{"formula": "wurtzite MgTe", "sg": "P63mc", "xc": "revPBE", "Voigt–Reuss–Hill shear modulus [GPa]": 12.29, "aggregate Young's modulus Y (VRH) [GPa]": 32.70, "C11 [GPa]": 49.73, "C12 [GPa]": 25.62, "C13 [GPa]": 21.18}
{"formula": "BAs", "sg": "P63/mmc", "case": "+1.5% uniaxial strain along [11-20]", "xc": "GFN1-xTB (tight binding)", "theoretical VBM–CBM gap [eV]": 0.0, "observed": "unstrained BAs (cubic (zinc blende), F-43m): band gap 1.82 eV (single crystal, 300 K, UV-visible absorption)"}